First-principles data

compound & space group & system & measured & theory & remark & result \\
\hline
C15 Cu2Mg & - & - & a = 7.021 Å (diffraction) & BEEF-vdW & - & lattice parameter along the a axis 7.119 Å \\
half-Heusler LiPZn & - & - & a = 5.78 Å (antifluorite type) & BEEF-vdW & - & lattice parameter along the a axis 5.770 Å \\
perovskite F3KMg & - & - & a = 4.01 Å (perovskite, cubic or pseudocubic cell) & r²SCAN & - & lattice parameter along the a axis 3.972 Å \\
HoRh & Pm-3m & - & a = 3.387 Å (CsCl type) & optB88-vdW & - & lattice parameter along the a axis 3.396 Å \\
zincblende CdSe & - & - & a = 6.05 Å (sphalerite, 298 K) & RPBE & - & lattice parameter along the a axis 6.285 Å \\
Heusler Ni2SnV & - & - & a = 6.04 Å (L2_1) & MS2 & - & lattice parameter along the a axis 5.971 Å \\
omeiite (As2Os) & - & - & a = 5.406, b = 6.175, c = 2.994 Å (298 K, diffraction, on the paper's own axes) & BLYP & - & lattice parameter along the a axis 5.542 Å; b-axis lattice constant 6.352 Å; c 3.145 Å \\
orthorhombic CoP & - & - & a = 5.076, b = 3.281, c = 5.599 Å (diffraction, on the paper's own axes) & r²SCAN & - & lattice parameter along the a axis 5.001 Å; c 5.544 Å \\
cubic As2Br3Cd4 & Pa-3 & - & a = 12.625 Å (150 K, diffraction) & PBEsol & - & lattice parameter along the a axis 12.619 Å \\
hexagonal close-packed Y & - & - & a = 3.65, c = 5.73 Å (hexagonal) & SCAN & - & lattice parameter along the a axis 3.639 Å; c 5.865 Å \\
tetragonal GdRh2Si2 & I4/mmm & - & a = 4.042, c = 9.986 Å (ThCr2Si2-type tetragonal, powder X-ray diffraction) & HSE06 & - & lattice parameter along the a axis 4.038 Å; c 9.999 Å \\
orthorhombic BaO9Ti4 & Pmmn & - & a = 3.794, b = 14.527, c = 6.293 Å (on the paper's own axes) & PBEsol & - & lattice parameter along the a axis 3.771 Å; b-axis lattice constant 14.510 Å; c 6.298 Å \\
alpha-Fe2O3 & R-3c & - & a = 5.04, c = 13.76 Å (hematite) & LDA & - & lattice parameter along the a axis 4.648 Å; c 13.077 Å \\
D024 Pd3Zr & - & - & a = 5.612, c = 9.235 Å (DO24) & RPBE & - & lattice parameter along the a axis 5.728 Å; c 9.417 Å \\
alpha-Hg3K2S8Sn2 & - & - & a = 19.563, b = 9.853, c = 8.467 Å (293 K, diffraction, on the paper's own axes) & optB88-vdW & - & lattice parameter along the a axis 19.744 Å; b-axis lattice constant 10.018 Å; c 8.439 Å \\
monoclinic Na6OS8Si3 & P21/c & - & - & r2SCAN+D4 & - & lattice parameter along the a axis 6.755 Å; b-axis lattice constant 14.256 Å; c 17.381 Å; unit cell parameter beta 112.40 ° \\
hexagonal AlNiY & P-62m & - & a = 7.04, c = 3.84 Å (ZrNiAl type) & BLYP & - & lattice parameter along the a axis 7.142 Å; c 3.861 Å \\
rock-salt SmS & Fm-3m & 4f electrons in the valence & a = 5.97 Å (rock salt, semiconducting state) & LDA & - & lattice parameter along the a axis 5.627 Å \\
D024 Ni3Ti & - & - & a = 5.093, c = 8.32 Å (DO24) & r2SCANh & - & lattice parameter along the a axis 5.030 Å; c 8.219 Å \\
rhombohedral BiS2Tl & R-3m & - & a = 4.15 Å (rhombohedral) & optB86b-vdW & - & lattice parameter along the a axis 4.116 Å; c 22.019 Å \\
cubic Al20LaTi2 & Fd-3m & - & a = 14.771 Å (298 K, diffraction) & BLYP & - & lattice parameter along the a axis 14.979 Å \\
rhombohedral perovskite CsGeI3 & - & - & a = 8.358, c = 10.61 Å (293 K, diffraction) & RPBE & it relaxed far from the starting structure & lattice parameter along the a axis 8.834 Å; c 13.470 Å \\
MnP-type PtGe & Pnma & - & a = 5.75, b = 3.72, c = 6.11 Å (powder, X-ray diffraction, on the paper's own axes) & PBE0 & - & lattice parameter along the a axis 5.801 Å; b-axis lattice constant 3.661 Å; c 6.124 Å \\
Y-211 (BaCuO5Y2) & - & - & a = 12.176, b = 5.659, c = 7.133 Å (diffraction, on the paper's own axes) & r²SCAN & - & lattice parameter along the a axis 12.160 Å; b-axis lattice constant 5.661 Å; c 7.154 Å \\